Computed values

formula; space group; case; theory; remark; result; observed
MoSSe; No. 187; -; PBE+D3(BJ); -; lowest q = 0 optical phonon frequency ν_opt (minus sign if imaginary) 34.07 cm⁻¹; -
Hf3ZrC2N2; C2/m; -2.4% biaxial strain in the (001) plane; PBE; -; "a-axis lattice constant 10.55 angstrom; lattice constant b 3.183 angstrom; lattice parameter c 5.718 angstrom; mass per unit volume 11.92 g/cm³; mean NN distance 2.243 angstrom; shortest Zr nearest-neighbour distance 2.285 angstrom"; -
ordered HfS₀.₅Se₁.₅; No. 156; -; PBE+D3(BJ); -; "mass per unit volume 7.335 g/cm³; mean NN distance 2.626 angstrom; a-axis lattice constant 3.689 angstrom; lattice parameter c 12.02 angstrom; average distance from the Hf site to its 6 nearest neighbors 2.637 angstrom"; -
ordered Hf₀.₂₅Ti₀.₇₅Si; No. 11; -; PBEsol; -; V/N 15 Å^3/atom; -
Mn2Fe2PdNi3; Pmmm; +1.5% uniaxial strain along [010]; r2SCAN; -; net magnetization 2.0 Bohr magnetons per atom; -
WC-type niobium(III) nitride; -; [11̄00]–[112̄0] shear strain: +2.4%; WC; -; calculated bandgap 0.0 eV; unstrained NbN (Fm-3m): band gap 0 eV (a metal, no gap)
AlNbRu₆; No. 123; ε_biax = +3.6% in the (001) plane; r2SCAN; -; "N(E) within ~0.2 eV of EF 1.351 states/eV per atom; energy relative to the unstrained structure 23.68 meV atom⁻¹; average in-plane normal stress (+ tensile, − compressive) 5.856 GPa"; -
NbO2; P42/mnm; on the lattice of VO2; WC; -; N(E) within ~0.2 eV of EF 0.502 states/eV per atom; -
Li₂AuGe; No. 216; -; PBEsol; -; "N(E) within ~0.2 eV of EF 0.255 states/eV per atom; avg. Fermi velocity vF 9.757 10⁵ m/s"; -
ordered Ga₀.₂₅Al₀.₇₅Sb₀.₅As₀.₅; No. 6; -; PET-OMat-S (machine-learned potential); -; lowest q = 0 optical phonon frequency ν_opt (minus sign if imaginary) 52.66 cm⁻¹; -
Sb2CO5; Imm2; at 3 GPa; PBE+D3(BJ); -; mh* (harmonic average over directions) 1.369 m_e; -
WMoSeTe3; P3m1; -2.25% biaxial strain in the (0001) plane; rev-vdW-DF2; without LO-TO splitting; ω_max(Γ) 315 cm⁻¹; -